First-principles data

formula	symmetry	system	theory	remark	result	observed
aluminum oxide (Al2O3)	C2/c, No. 15	(111) surface	PBEsol	-	ionization energy 6.69 eV	-
calcium molybdenum oxide (Ca7MoO7)	P4/nmm, No. 129	-	r2SCAN	-	volume 14.0 Å³ per atom	-
indium gallium arsenide (InGaAs2)	Pca2_1, No. 29	-	r2SCAN+rVV10	-	density 5.52 g/cm³; energy above competing phases 12 meV/atom; cohesive energy 3.34 eV/atom	-
bismuth selenide (Bi2Se3)	P-31c, No. 163	-	vdW-DF3-opt2	-	volume 30.2 Å³ per atom	Bi2Se3 (R-3m): volume 28.38 Å³/atom (diffraction)
TaCo	Pm-3m	-	r2SCAN	-	mean energy of a set of vacancies 2.43 eV	-
hafnium titanium nitride (Hf5TiN5)	C2/m, No. 12	-	r2SCAN	-	density 12.45 g/cm³; energy above competing phases 71 meV/atom; cohesive energy 7.22 eV/atom; states at Fermi level 0.34 per eV per atom	-
Sc2B3C	Cmcm, No. 63	-	r2SCAN	-	shear modulus 139 GPa; Young's modulus 331 GPa	-
barium zinc sulfide (Ba2ZnS3)	Pnma, No. 62	-	r2SCAN	-	density 4.49 g/cm³; energy above competing phases -16 meV/atom; cohesive energy 4.36 eV/atom	density 4.5 g/cm³ (orthorhombic, experimental)
Tl2Pd3S4	Fmmm	(001) surface	r2SCAN	-	ionization energy 4.96 eV	-
Ra2PO2N2H	P212121	-	r2SCAN+D4	-	formation energy -1.85 eV per atom	-
magnesium cadmium oxide (MgCd3O4)	Pmn2_1, No. 31	(010) surface, slab: large	the study of adsorption in HSE06 (starting from r2SCAN's structures)	at this coverage	adsorption energy of H by HSE06 -0.68 eV	-
iron gallium aluminum silicide (Fe35Ga2Al7Si26)	R-3, No. 148	neutral Fe vacancy	r2SCAN	-	change of the net moment by a vacancy 0.55 μB	-